DFT results

EAM (force field) gives Co6TaTi (P4/mmm, no. 123) (uniaxial strain ε = +1% along [100]) an elastic strain energy of 0.407 meV/atom and a σ_uniaxial (tensile > 0) of 1.049 GPa.
revPBE gives Pb2ZrSnO6 (P4/mmm) (on the lattice of Ba2ZrSnO6) a computed direct band gap of 2.272 eV.
MACE-MPA-0 (machine-learned potential) predicts that SnSi3C2Ge2 (Amm2, no. 38) (remark: doubtful: it relaxed to a cell whose proportions differ from the given one's by over 8%) has a ΔEf of 0.3 eV atom⁻¹.
PBEsol predicts that TiCo2Al2 (I4mm) (+1% uniaxial strain along [100]) has a c of 15.70 Å, a D_calc of 5.847 g/cc, a ⟨dNN⟩ of 2.467 Å, a minimum distance from Ti to its nearest neighbors of 2.510 Å, a longest Ti–X distance (X = first-shell neighbor) of 2.991 Å and a strain averaged over the two transverse directions of -0.356 %.
SCAN predicts that LiRbSe (F-43m, no. 216) (remark: doubtful) has a hole eff. mass (directional harmonic avg.) of 2.622 m_0.
WC predicts that ordered Ge0.75Sn0.25 (P-4m2, no. 115) (+1% isotropic strain within the (100) plane) has a computed electronic band gap of 0.0 eV.
PBE predicts that Sn2Si3Ge5 (Imm2) (+2% biaxial strain in the (001) plane) has a cell volume per atom of 25 Å³/atom.
PBEsol predicts that AlMoGe (P3212, no. 153) has an electronic density of states near the Fermi level (within about 0.2 eV) of 0.577 states/eV per atom.
PBE gives LaCo2B (P6222) a cell volume per atom of 14 Å³/atom.
PBEsol predicts that ordered Cd0.75Zn0.25S (P-43m, no. 215) (biaxially strained by +1% in the (001) plane, cell otherwise fixed) has a lowest optical phonon frequency at Γ (imaginary shown as negative) of 55.55 cm-1.
PBEsol gives Ni3La (R-3m, no. 166) (uniaxially strained by +2% along [1-100], zero transverse strain) (remark: doubtful) an electronic density of states near the Fermi level (within about 0.4 eV) of 0.841 states/eV per atom.
PBEsol predicts that NbP (I41md, no. 109) (+1.5% isotropic strain within the (110) plane) has a cell parameter a of 3.332 Å, a c of 11.47 Å, a D_calc of 6.462 g/cc, a ⟨dNN⟩ of 2.519 Å, a minimum distance from P to its nearest neighbors of 2.519 Å and a longest P–X distance (X = first-shell neighbor) of 2.564 Å. In experiments on unstrained NbP (I41md), a = 3.332 Å. In experiments on unstrained NbP (β, I41md), the density is 6.54 g/cm³ (X-ray).
PBE predicts that NbTa5N6 (R3, no. 146) (under an applied pressure of 9 GPa) has a cell volume per atom of 13 Å³/atom.
PBEsol predicts that Mo6WC7 (P-6m2, no. 187) has a cell volume per atom of 10 Å³/atom.
SCAN predicts that RuZrSr2O6 (P4/mmm, no. 123) (under an applied pressure of 2 GPa) has a net spin moment of 0.0 μB/atom.
PBEsol gives Mo2CdCaO8 (I-4, no. 82) a computed direct band gap of 2.696 eV.